{"compound": "Ta2Te3", "space_group": "C2/m", "method": "r2SCAN+rVV10", "density [g/cm³]": 9.34, "energy above competing phases [meV/atom]": -20, "cohesive energy [eV/atom]": 5.26, "states at Fermi level [per eV per atom]": 0.32}
{"compound": "SrAu₄Cd₂", "space_group": "I4/mmm, #139", "method": "r²SCAN", "volume [Å³ per atom]": 21.1}
{"compound": "Ti₂CuSi₄", "space_group": "Cmcm, #63", "method": "r²SCAN", "bulk modulus [GPa]": 139}
{"compound": "La2O2Se", "space_group": "P-3m1", "system": "(01-11) surface", "method": "r2SCAN+rVV10", "ionization potential [eV]": 4.71}
{"compound": "AgGa₇Si₈O₂₈", "space_group": "P1, #1", "method": "r²SCAN", "volume [Å³ per atom]": 11.1}
{"compound": "CdIn₂Te₄", "space_group": "R3̄m, #166", "system": "ISPIN = 1", "method": "r2SCAN+rVV10", "density [g/cm³]": 6.77, "cohesive energy [eV/atom]": 2.75, "states at Fermi level [per eV per atom]": 0.247, "experiment": "CdIn2Te4 (defect chalcopyrite, I-4): density 5.9 g/cm³"}
{"compound": "ScRhSb", "space_group": "F-43m", "system": "(210) surface", "method": "r²SCAN", "surface energy [J/m²]": 1.39}
{"compound": "BaGa", "space_group": "R3̄m, #166", "system": "(011̄8) slab", "method": "r²SCAN", "surface energy [J/m²]": 0.45}
{"compound": "La2Ti3O9", "space_group": "C2/m", "system": "(110) surface", "method": "r²SCAN", "surface energy [J/m²]": 1.14}
{"compound": "Cs₂LiTbCl₆", "space_group": "Fm3̄m, #225", "method": "HSE", "remark": "4f levels left out", "computed least direct gap [eV]": 6.37, "computed band gap with spin-orbit coupling [eV]": 6.28}
{"compound": "Fe3Ir", "space_group": "Fm-3m", "system": "(311) surface", "method": "r²SCAN", "work function [eV]": 4.13}
{"compound": "ordered CdTe₀.₅Se₀.₅", "space_group": "P4̄m2, #115", "system": "Al at an interstitial site", "method": "r2SCAN+rVV10", "binding energy of one added Al atom [eV]": -2.74, "voltage for one added Al atom [V]": -0.91, "volume that one added Al atom takes up [Å³]": 24.9, "change of the cell's net moment with one Al atom added [μB]": 0.00}
{"compound": "Y₂(CN₂)₃", "space_group": "C2/m, #12", "system": "Cu at an interstitial site", "method": "r²SCAN", "remark": "may include the filling of a band", "binding energy of one added Cu atom [eV]": -2.46}
{"compound": "AgCu3In4Te8", "space_group": "P1", "system": "interstitial Zn", "method": "the study of a defect (r2SCAN+rVV10, against HSE06's band edges)", "defect's formation energy in mid-gap, under the growth that favours it [eV]": 2.21, "interstitial's formation energy in mid-gap, from its element [eV]": 1.51}
{"compound": "V₃Cr₂", "space_group": "I4/mmm, #139", "system": "(105) slab", "method": "r²SCAN", "work function [eV]": 4.58}
{"compound": "Na₂PdF₅", "space_group": "C2/m, #12", "system": "start: r²SCAN", "method": "DFT (r2SCAN)", "band gap of the r2SCAN run from which G0W0 starts [eV]": 1.20}
{"compound": "LiSbS2", "space_group": "R-3", "method": "HSE", "computed band gap [eV]": 1.82}
{"compound": "LaPd₂Al₂", "space_group": "P4/nmm, #129", "system": "(100) slab", "method": "r2SCAN+rVV10", "surface energy [J/m²]": 1.45}
{"compound": "V₆FeSi", "space_group": "Pm3̄, #200", "method": "r²SCAN", "density [g/cm³]": 6.42, "energy above competing phases [meV/atom]": 17, "cohesive energy [eV/atom]": 4.95, "states at Fermi level [per eV per atom]": 0.87}
{"compound": "HoRuSi2", "space_group": "P21/m", "method": "r²SCAN", "remark": "−2.32 eV on another face", "adsorption energy of CO by r2SCAN [eV]": -1.36}
{"compound": "Li₄Zr₃S₈", "space_group": "R3̄m, #166", "method": "HSE", "computed band gap [eV]": 1.40}
{"compound": "KNdTe₄", "space_group": "P4/nbm, #125", "method": "r2SCAN+rVV10", "volume [Å³ per atom]": 34.7, "experiment": "volume 34.78 Å³/atom (diffraction)"}
{"compound": "scheelite-type BaMoO4", "space_group": "I41/a", "method": "HSE", "computed least direct gap [eV]": 5.50, "computed band gap with spin-orbit coupling [eV]": 5.49, "experiment": "optical gap 4.47 eV (scheelite, powder, ball-milled 30 min at 850 rpm, crystallite size 27 nm, UV-Vis absorption)"}
{"compound": "CdZnGe₂P₄", "space_group": "I4̄, #82", "method": "HSE", "computed least direct gap [eV]": 1.96, "computed band gap with spin-orbit coupling [eV]": 1.85}
{"compound": "CuIn₂PSe₂", "space_group": "I4̄m2, #119", "method": "HSE", "volume [Å³ per atom]": 25.2}
{"compound": "Ca₂TiPt₇P₃", "space_group": "I4̄m2, #119", "system": "(116) slab", "method": "the study of adsorption in HSE06 (starting from r2SCAN's structures)", "adsorption energy of CO by HSE06 [eV]": -0.974}
{"compound": "YCu6Si2", "space_group": "P4/mmm", "system": "(112) surface", "method": "RPBE", "adsorption energy of H by RPBE [eV]": -0.192}
{"compound": "Gd₂WO₆", "space_group": "P2₁2₁2₁, #19", "method": "r²SCAN", "shear modulus [GPa]": 61, "Young's modulus [GPa]": 161}
{"compound": "Zn₇Be₈PdS₁₆", "space_group": "P1, #1", "method": "r²SCAN", "volume [Å³ per atom]": 17.0}
{"compound": "NiIrGe₂", "space_group": "P2₁/m, #11", "method": "r²SCAN", "formation energy [eV per atom]": -0.33}
{"compound": "PtTe₅", "space_group": "P2/m, #10", "system": "(100) slab", "method": "r2SCAN+rVV10", "surface energy [J/m²]": 0.40}
{"compound": "TiV2N3", "space_group": "Immm", "method": "r²SCAN", "largest atomic moment [μB]": 1.30, "magnetisation [T]": 0.00, "size of the spin polarisation at Fermi level [%]": 0.00, "lead of parallel spins over the best other order [meV per magnetic atom]": -185}